Compound, Space group, System, experiment, Method, Result
NaBiTeS, R3m, (11-20) surface, -, r2SCAN+rVV10, surface energy per unit area 0.57 J/m^2
ZnMoO4, P2/c, "(010) surface, slab: large", -, the study of adsorption in HSE06+D4 (starting from r2SCAN's structures), E_ads of OH (HSE06+D4) 2.39 eV
Sc2Ti6C7, "C2/m, monoclinic", -, -, revTPSS, mass per unit volume 4.50 g cm⁻³; N(EF) 0.31 per eV per atom
Os2TiSi, "Fm-3m, cubic", H interstitial (H_i), -, DFT (r2SCAN), interstitial hydrogen binding energy -1.97 eV; partial atomic volume of a single added H atom 2.7 Å3; M_tot(host cell + one H atom) − M_tot(host cell) 0.00 μ_B
YMoO3, "Pnma, orthorhombic", -, -, r2SCANh, calculated energy band gap 2.53 eV
MgMnW3N5, "P6_3mc, hexagonal", -, -, DFT (r2SCAN), mean atomic volume 10.0 A^3/atom
ZrTaC2, "R-3m, rhombohedral", single copper impurity atom, -, DFT (LDA), copper heat of solution 1.87 eV; ΔH_sol(Cu) at saturation 1.88 eV; volume change per Cu solute atom 8.2 Å3; ΔH_sol(saturation) − ΔH_sol(elemental reference) 0.01 eV
Co3Ni2, "P4_132, cubic", -, -, DFT (r2SCAN), calculated energy band gap 0.00 eV
Hf5C4N, "Immm, orthorhombic", -, -, DFT (r2SCAN), E_form -1.30 eV/atom
Mg2SbI, "I-42d, tetragonal", -, -, "HSE06 with spin-orbit coupling where it matters, averaged at 300 K, over all directions", avg. mh* at the HSE06 level 2.71 mₑ
MgP2, "Pna2_1, orthorhombic", -, -, GW (G0W0 from r2SCAN), calculated energy band gap 2.30 eV
NASICON NaMo2(PO4)3, -, -, volume = 13.14 Å³/atom (diffraction), r2SCAN+rVV10, mean atomic volume 13.2 A^3/atom
(0001)-oriented LiMgB3C3 surface, "R-3c, rhombohedral", -, -, DFT (r2SCAN), surface energy per unit area 1.17 J/m^2
(001)-oriented Hf3Os2Ag2 surface, "I4/mmm, tetragonal", slab: large, -, the study of adsorption in BEEF-vdW (on RPBE's structures), standard deviation σ_BEEF of the binding energy of adsorbed CO 0.15 eV
AcIr2Si2, "P2_1/c, monoclinic", -, -, DFT (r2SCAN), magnetic moment 0.00 Bohr magnetons per atom
ordered In0.9375Ga0.0625N, "P-42m, tetragonal", -, -, hybrid DFT (HSE06), calculated energy band gap 0.60 eV
ScZrW3C5, P3m1, -, -, DFT (r2SCAN), E_form -0.42 eV/atom
PaNi5, "P6/mmm, hexagonal", -, -, DFT (r2SCAN), mass per unit volume 11.11 g cm⁻³; formation energy ΔEcp relative to the most competing phases -20 meV per atom; cohesive energy 5.30 eV/atom; N(EF) 1.03 per eV per atom
YRh3Si7, "R-3c, rhombohedral", -, -, DFT (r2SCAN), incompressibility 167 GPa
NiSiO3, "R-3, rhombohedral", -, -, DFT (r2SCAN), mass per unit volume 5.14 g cm⁻³; formation energy ΔEcp relative to the most competing phases 94 meV per atom; cohesive energy 5.75 eV/atom
Pd2RhSbTe2, Pnma, "(001) surface, slab: large", -, RPBE, adsorption energy of atomic hydrogen at the GGA-RPBE level -0.13 eV; adsorption energy of atomic sulfur at the GGA-RPBE level -0.13 eV; ΔE_H* − ΔE_S* (RPBE) 0.00 eV
HgTe2, "P3_221, trigonal", -, -, HSEsol, magnetic moment 0.00 Bohr magnetons per atom
CaNd2Os3Si9, Fmm2, (310) surface, -, DFT (r2SCAN), work function φ 4.16 eV
Mg2Hg7Se2S7, "Imm2, orthorhombic", -, -, r2SCAN+rVV10, E_form -0.52 eV/atom
Ba2La2FeCrTi2O12, "Pm, monoclinic", -, -, DFT (r2SCAN), mass per unit volume 6.38 g cm⁻³; formation energy ΔEcp relative to the most competing phases 36 meV per atom; cohesive energy 6.34 eV/atom
Ge3MoTe3O2F16, "C2, monoclinic", -, -, r2SCAN+D4, shear modulus 11 GPa; Young's modulus E 29 GPa
LiAuAl, "F-43m, cubic", -, -, DFT (r2SCAN), shear modulus 9 GPa; Young's modulus E 26 GPa
Ca2AgN, "Cmcm, orthorhombic", -, -, DFT (PBEsol), mass per unit volume 4.27 g cm⁻³; formation energy ΔEcp relative to the most competing phases 5 meV per atom; N(EF) 0.14 per eV per atom
Al3PS3, Pmn21, -, -, hybrid DFT (HSE06), calculated direct gap Eg^dir 2.63 eV
Cs2Cu2ThS4, C2/m, elements: metals, -, hybrid DFT (HSE06), lowest energy change on exchanging the positions of two dissimilar atoms 2.58 eV
TlF3·H2O, "C2/m, monoclinic", -, -, r2SCAN+rVV10, E_form -1.63 eV/atom
tephroite (Mn2SiO4), -, -, volume = 11.62 Å³/atom (diffraction), hybrid DFT (HSE06), mean atomic volume 11.6 A^3/atom